Simulation summary

At the DFT (r2SCAN) level, ReFeNi2 (C2/m, no. 12) shows a volume per atom of 12.1 A^3/atom.
At the r2SCAN+rVV10 level, YBi2SbTe6 (C2/m, no. 12) shows a volume per atom of 34.7 A^3/atom.
At the DFT (r2SCAN) level, HfCuAg2 (P4/nmm) shows a volume per atom of 17.0 A^3/atom.
At the r2SCAN+rVV10 level, Al2HfS5 (P6_3mc, no. 186) shows a volume per atom of 20.6 A^3/atom.
At the r2SCAN+rVV10 level, SmBe2ScS5 (Cm, no. 8) shows a volume per atom of 18.1 A^3/atom.
According to hybrid DFT (HSE06), InAlN2 (Pna2_1, no. 33) has a volume per atom of 12.6 A^3/atom.
At the r2SCAN+rVV10 level, InAlSnO4 (P2_1/c, no. 14) shows a volume per atom of 12.8 A^3/atom.
At the DFT (r2SCAN) level, MnCoGe4 (I4/m, no. 87) shows a volume per atom of 15.1 A^3/atom.
According to DFT (r2SCAN), Nb5Ge3 (I4/mcm, no. 140) (no spin) has a volume per atom of 16.7 A^3/atom.
According to DFT (r2SCAN), Nb2VO3 (P4/mmm, no. 123) has a volume per atom of 11.9 A^3/atom.
At the DFT (r2SCAN) level, FeAl2Ge (Pmma, no. 51) shows a volume per atom of 15.4 A^3/atom.
At the DFT (r2SCAN) level, Li2CoN (Immm, no. 71) shows a volume per atom of 11.6 A^3/atom.
At the r2SCAN+U level, Mn3O4 (Pbcm, no. 57) shows a volume per atom of 10.2 A^3/atom. In experiments on Mn3O4 (I41/amd), the volume is 11.16 Å³/atom (diffraction).
According to r2SCAN+rVV10, Mn2Zn3Sb4 (P3m1, no. 156) has a volume per atom of 23.2 A^3/atom.
At the r2SCAN+rVV10 level, Be4SnS4 (Pm, no. 6) shows a volume per atom of 16.2 A^3/atom.
According to DFT (r2SCAN), Ga7B3 (Fm-3, no. 202) has a volume per atom of 15.6 A^3/atom.
At the DFT (r2SCAN) level, Mn3P2 (R32, no. 155) shows a volume per atom of 17.9 A^3/atom.
At the DFT (r2SCAN) level, MgWAg2 (P4/nmm, no. 129) shows a volume per atom of 17.3 A^3/atom.
According to DFT (r2SCAN), W4Al (I4/m, no. 87) has a volume per atom of 15.7 A^3/atom.
According to r2SCAN+rVV10, VPdCuP2 (P-4m2, no. 115) has a volume per atom of 16.1 A^3/atom.
At the r2SCAN+rVV10 level, Mn5PtAs2 (P4/nmm, no. 129) shows a volume per atom of 15.5 A^3/atom.
At the DFT (r2SCAN) level, Rh4SbTe3 (Pm, no. 6) shows a volume per atom of 20.6 A^3/atom.
At the r2SCAN+rVV10 level, NbCo2CdP3 (Pm, no. 6) shows a volume per atom of 14.9 A^3/atom.
At the r2SCAN+rVV10 level, Cu2Mo2S5 (P2_1/c, no. 14) shows a volume per atom of 17.2 A^3/atom.